Ag2CdSnS2Se2 (Fmm2); GGA-PBEsol; Voigt–Reuss–Hill shear modulus: 14.43 GPa; Young's modulus E in the Hill approximation: 39.95 GPa; ν_H: 0.384; longitudinal sound velocity v_l (polycrystalline): 3.745 km s⁻¹; S-wave velocity of the polycrystalline material: 1.626 km s⁻¹; Θ_D (elastic): 185.9 K
ZrCu3NiGa (R3m); PET-OMat-S (machine-learned potential); Voigt–Reuss–Hill shear modulus: 45.08 GPa; Young's modulus E in the Hill approximation: 121.8 GPa; maximum zone-centre vibrational frequency of the computational cell: 347.5 cm^-1; ν_H: 0.351; longitudinal sound velocity v_l (polycrystalline): 4.878 km s⁻¹; S-wave velocity of the polycrystalline material: 2.338 km s⁻¹
ordered Cd0.5Hg0.25Zn0.25Te0.5Se0.25S0.25 (Pmm2, No. 25); GGA-PBEsol; Voigt–Reuss–Hill shear modulus: 16.56 GPa; Young's modulus E in the Hill approximation: 44.69 GPa; maximum zone-centre vibrational frequency of the computational cell: 255.1 cm^-1; ΔE_mix vs. Pmm2 Cd2HgZnSe3S and Pmm2 Cd2HgZnTe3S: 14.18 meV per atom; ν_H: 0.349; longitudinal sound velocity v_l (polycrystalline): 3.390 km s⁻¹
Au4CuSn3 (Pmm2); PET-MAD-S 1.6 (machine-learned potential); Voigt–Reuss–Hill shear modulus: 13.68 GPa; Young's modulus E in the Hill approximation: 38.95 GPa; ν_H: 0.423; longitudinal sound velocity v_l (polycrystalline): 2.970 km s⁻¹; S-wave velocity of the polycrystalline material: 1.083 km s⁻¹; Θ_D (elastic): 131.7 K
PtAuNi2Si2 (P3m1, No. 156); PET-OMat-S (machine-learned potential); Voigt–Reuss–Hill shear modulus: 42.67 GPa; Young's modulus E in the Hill approximation: 116.1 GPa; C11: 230.3 GPa; C12: 125.8 GPa; C13: 107.0 GPa; C33: 148.8 GPa
zinc-blende BeTe; r2SCAN meta-GGA; Voigt–Reuss–Hill shear modulus: 42.41 GPa; Young's modulus E in the Hill approximation: 102.9 GPa; C11: 101.4 GPa; C12: 38.92 GPa; C44: 52.04 GPa; vs expt.: BeTe (F-43m): C11 89 GPa (film, Raman frequencies of folded acoustic phonons)
ordered ScGa0.5Al0.5 (Fm-3m, No. 225); MACE-MPA-0 (machine-learned potential); Voigt–Reuss–Hill shear modulus: 37.32 GPa; Young's modulus E in the Hill approximation: 96.73 GPa; C11: 101.1 GPa; C12: 67.87 GPa; C44: 63.61 GPa; ν_H: 0.296
Mg2ZrPt4Ge (P4/mmm); SevenNet-0 (machine-learned potential) (remark: doubtful: the cell is unstable against strain in DFT); Voigt–Reuss–Hill shear modulus: 20.16 GPa; Young's modulus E in the Hill approximation: 58.04 GPa; C11: 195.6 GPa; C12: 116.8 GPa; C13: 163.1 GPa; C33: 209.5 GPa
WAlS4 (P2_1/c, No. 14); PET-OMAD-S (machine-learned potential); Voigt–Reuss–Hill shear modulus: 50.07 GPa; Young's modulus E in the Hill approximation: 111.8 GPa; maximum zone-centre vibrational frequency of the computational cell: 445.1 cm^-1; ν_H: 0.117; longitudinal sound velocity v_l (polycrystalline): 4.666 km s⁻¹; S-wave velocity of the polycrystalline material: 3.074 km s⁻¹
TiW6Ga (Amm2); GGA-PBEsol; Voigt–Reuss–Hill shear modulus: 109.3 GPa; Young's modulus E in the Hill approximation: 287.6 GPa; ν_H: 0.315; longitudinal sound velocity v_l (polycrystalline): 4.984 km s⁻¹; S-wave velocity of the polycrystalline material: 2.590 km s⁻¹; Θ_D (elastic): 345.8 K
LaAgMg3In2 (P-4m2, No. 115); PET-OMAD-S (machine-learned potential); Voigt–Reuss–Hill shear modulus: 28.41 GPa; Young's modulus E in the Hill approximation: 71.47 GPa; maximum zone-centre vibrational frequency of the computational cell: 235.1 cm^-1; ΔE_mix vs. P4/mmm LaAgIn5 and P4/mmm LaAgMg5: -95.72 meV per atom; ν_H: 0.258; longitudinal sound velocity v_l (polycrystalline): 4.034 km s⁻¹
Rb2AlF6 (P-3m1, No. 164); SevenNet-l3i5 (machine-learned potential); Voigt–Reuss–Hill shear modulus: 10.27 GPa; Young's modulus E in the Hill approximation: 26.95 GPa; C11: 43.62 GPa; C12: 17.58 GPa; C13: 14.58 GPa; C33: 36.07 GPa
TiNb3C2N2 (P4/mmm); PET-OMat-S (machine-learned potential); Voigt–Reuss–Hill shear modulus: 148.9 GPa; Young's modulus E in the Hill approximation: 379.3 GPa; C11: 570.0 GPa; C12: 138.4 GPa; C13: 128.5 GPa; C33: 584.0 GPa
Hg2GeTe4 (I-42m); MACE-MPA-0 (machine-learned potential); Voigt–Reuss–Hill shear modulus: 11.00 GPa; Young's modulus E in the Hill approximation: 26.88 GPa; C11: 25.66 GPa; C12: 8.13 GPa; C13: 13.09 GPa; C33: 26.20 GPa
Al4N2AsSb (Pmm2, No. 25); PET-OMAD-S (machine-learned potential) (remark: doubtful: it relaxed to a cell whose proportions differ from the given one's by over 8%); Voigt–Reuss–Hill shear modulus: 36.49 GPa; Young's modulus E in the Hill approximation: 95.79 GPa; ν_H: 0.312; longitudinal sound velocity v_l (polycrystalline): 5.668 km s⁻¹; S-wave velocity of the polycrystalline material: 2.960 km s⁻¹; Θ_D (elastic): 386.7 K
ScRhGa5 (P4/mmm, No. 123); PET-OMat-S (machine-learned potential); Voigt–Reuss–Hill shear modulus: 40.06 GPa; Young's modulus E in the Hill approximation: 104.5 GPa; C11: 148.2 GPa; C12: 40.00 GPa; C13: 68.35 GPa; C33: 153.3 GPa
InGa5AlAs7 (R3m, No. 160); PET-MAD-S 1.6 (machine-learned potential); Voigt–Reuss–Hill shear modulus: 37.17 GPa; Young's modulus E in the Hill approximation: 92.95 GPa; C11: 117.5 GPa; C12: 37.04 GPa; C13: 29.91 GPa; C33: 129.9 GPa
Ti5Cu (Cmmm, No. 65); PET-MAD-S 1.6 (machine-learned potential); Voigt–Reuss–Hill shear modulus: 33.03 GPa; Young's modulus E in the Hill approximation: 88.98 GPa; ν_H: 0.347; longitudinal sound velocity v_l (polycrystalline): 5.203 km s⁻¹; S-wave velocity of the polycrystalline material: 2.519 km s⁻¹; Θ_D (elastic): 333.8 K
ordered CuAl0.5In0.5Se2 (I-4, No. 82); r2SCAN meta-GGA; Voigt–Reuss–Hill shear modulus: 26.71 GPa; Young's modulus E in the Hill approximation: 70.64 GPa; maximum zone-centre vibrational frequency of the computational cell: 344.9 cm^-1; ΔE_mix vs. I-42d CuInSe2 and I-42d CuAlSe2: 4.009 meV per atom; ν_H: 0.322; longitudinal sound velocity v_l (polycrystalline): 4.398 km s⁻¹
CoNiCu (I4mm, No. 107); EAM (force field); Voigt–Reuss–Hill shear modulus: 70.81 GPa; Young's modulus E in the Hill approximation: 184.7 GPa; C11: 278.8 GPa; C12: 64.74 GPa; C13: 129.8 GPa; C33: 207.8 GPa
CaGe (Cmcm, No. 63); PET-OMAD-S (machine-learned potential); Voigt–Reuss–Hill shear modulus: 34.94 GPa; Young's modulus E in the Hill approximation: 84.18 GPa; ν_H: 0.205; longitudinal sound velocity v_l (polycrystalline): 4.911 km s⁻¹; S-wave velocity of the polycrystalline material: 2.993 km s⁻¹; Θ_D (elastic): 341.2 K
Cs2Li2SSe (P4mm); PET-OMat-S (machine-learned potential); Voigt–Reuss–Hill shear modulus: 11.16 GPa; Young's modulus E in the Hill approximation: 27.43 GPa; C11: 35.70 GPa; C12: 12.37 GPa; C13: 11.57 GPa; C33: 18.08 GPa
hcp Ru (P6_3/mmc, No. 194); PET-OMAD-S (machine-learned potential); Voigt–Reuss–Hill shear modulus: 191.7 GPa; Young's modulus E in the Hill approximation: 480.9 GPa; C11: 583.1 GPa; C12: 177.1 GPa; C13: 194.7 GPa; C33: 635.9 GPa; vs expt.: shear modulus 173 GPa (hcp), Young's modulus 432 GPa (hcp), C11 576.3 GPa, C12 187.8 GPa (hcp), C13 168.2 GPa (hcp, single crystal, 298 K, adiabatic), C33 624.2 GPa (hcp)
HgGaI4 (P-1, No. 2); PET-MAD-S 1.6+D3(BJ) (machine-learned potential); Voigt–Reuss–Hill shear modulus: 6.61 GPa; Young's modulus E in the Hill approximation: 16.49 GPa; ν_H: 0.248
B1 RbH; DFT-LDA; Voigt–Reuss–Hill shear modulus: 10.13 GPa; Young's modulus E in the Hill approximation: 24.78 GPa; C11: 35.52 GPa; C12: 4.57 GPa; C44: 7.58 GPa; maximum zone-centre vibrational frequency of the computational cell: 611.2 cm^-1
ordered CdS0.25Se0.5Te0.25 (Amm2, No. 38); PET-OMAD-S (machine-learned potential); Voigt–Reuss–Hill shear modulus: 14.19 GPa; Young's modulus E in the Hill approximation: 38.86 GPa; ν_H: 0.369; longitudinal sound velocity v_l (polycrystalline): 3.508 km s⁻¹; S-wave velocity of the polycrystalline material: 1.599 km s⁻¹; Θ_D (elastic): 175.3 K
Y4N2O3 (C2/m, No. 12); MACE-MPA-0 (machine-learned potential); Voigt–Reuss–Hill shear modulus: 53.90 GPa; Young's modulus E in the Hill approximation: 138.7 GPa; ν_H: 0.287; longitudinal sound velocity v_l (polycrystalline): 6.027 km s⁻¹; S-wave velocity of the polycrystalline material: 3.294 km s⁻¹; Θ_D (elastic): 433.7 K
ordered Al0.5In0.25Ga0.25P0.25Sb0.75 (Amm2, No. 38); MACE-MPA-0 (machine-learned potential); Voigt–Reuss–Hill shear modulus: 22.40 GPa; Young's modulus E in the Hill approximation: 58.39 GPa; maximum zone-centre vibrational frequency of the computational cell: 359.3 cm^-1; ΔE_mix vs. Amm2 In3GaPSb3 and Amm2 Al3GaPSb3: 18.51 meV per atom; ν_H: 0.303; empirical-model Hv: 3.382 GPa
YScCu2Te4 (P2/m, No. 10); GGA-PBEsol; Voigt–Reuss–Hill shear modulus: 24.22 GPa; Young's modulus E in the Hill approximation: 62.15 GPa; ν_H: 0.283; longitudinal sound velocity v_l (polycrystalline): 3.606 km s⁻¹; S-wave velocity of the polycrystalline material: 1.983 km s⁻¹; Θ_D (elastic): 222.2 K
CaMg3 (P6_3/mmc, No. 194); PET-OMAD-S (machine-learned potential); Voigt–Reuss–Hill shear modulus: 13.69 GPa; Young's modulus E in the Hill approximation: 35.55 GPa; C11: 46.54 GPa; C12: 23.84 GPa; C13: 16.09 GPa; C33: 59.98 GPa
CsSnTlCl6 (P312, No. 149); GGA-PBEsol; Voigt–Reuss–Hill shear modulus: 2.46 GPa; Young's modulus E in the Hill approximation: 6.91 GPa; C11: 19.96 GPa; C12: 16.92 GPa; C13: 9.15 GPa
LaCu3Al2 (P6/mmm, No. 191); GGA-PBEsol; Voigt–Reuss–Hill shear modulus: 43.23 GPa; Young's modulus E in the Hill approximation: 113.4 GPa; C11: 134.7 GPa; C12: 75.66 GPa; C13: 74.61 GPa; C33: 195.5 GPa